Calculated properties

trigonal Mg3Cd3Se5Te (P3m1), -1.6% uniaxial strain parallel to [0001]
functional: PBEsol
remark: without LO-TO splitting
highest Γ-point phonon frequency: 304 cm^-1

PdAuIn2 (P-3m1)
functional: HSE06
remark: without LO-TO splitting
highest Γ-point phonon frequency: 191 cm^-1

tetragonal LuRhAu2 (P4/mmm)
functional: PET-OMat-S (machine-learned potential)
remark: without LO-TO splitting
highest Γ-point phonon frequency: 159 cm^-1

Ag5Cu (Pmmm)
functional: GAM
E_form: 0.05 eV/atom

tetragonal EuZn2GaSi (I4mm)
functional: HSE06
calculated Eg: 0.00 eV

tetragonal SrMnCoP2 (I-4m2)
functional: r2SCAN
min. optical phonon freq. at Γ (imag. as negative): 116.7 cm^-1

tetragonal AgPbSeF (P4/nmm), -1.5% (001) biaxial strain
functional: HISS
calculated Eg: 2.29 eV

rhombohedral ordered Ga0.4Al0.6P (R3m), at 2 GPa
functional: PBEsol
εs: 11.2

orthorhombic TaNb3Au (Cmmm)
functional: LDA
mean density of states in a window of roughly ±0.4 eV centred on EF: 0.957 states/eV per atom

zincblende gallium monoarsenide (F-43m), +3.6% uniaxial strain parallel to [111]
functional: HSE06
cell volume per atom: 23.4 A^3/atom
measured: unstrained GaAs (F-43m): volume = 22.59 Å³/atom (diffraction)

rhombohedral BaV2As2O11 (R-3m)
functional: PBEsol
elastic modulus C33: 93.58 GPa
elastic modulus C44: 43.78 GPa
polycrystalline Poisson's ratio ν (Hill average): 0.258
polycrystalline longitudinal elastic wave velocity vl: 5.962 km/s
polycrystalline transverse sound velocity: 3.405 km/s
Debye temperature from elastic wave velocities: 466.8 K

rhombohedral GePTe3 (R-3), +1.5% (0001) biaxial strain
functional: PET-OMAD-S+D3(BJ) (machine-learned potential)
min. optical phonon freq. at Γ (imag. as negative): 62.51 cm^-1

monoclinic Cu2SiS3
functional: ωB97X
calculated Eg: 7.50 eV
measured: band gap = 2.56 eV (powder)

double perovskite barium indium tantalate
functional: r2SCAN+rVV10
calculated Eg: 4.82 eV

rhombohedral CaAl2S4 (calcium thioaluminate) (R-3m), shear strain of +3% between the [1-100] and [0001] directions
functional: rVV10
elastic strain energy: 0.922 meV/atom
shear stress: 0.447 GPa

alpha-SrSiO3 (C2/c), +2.4% biaxial strain in the (001) plane
functional: HSE06
calculated Eg: 6.28 eV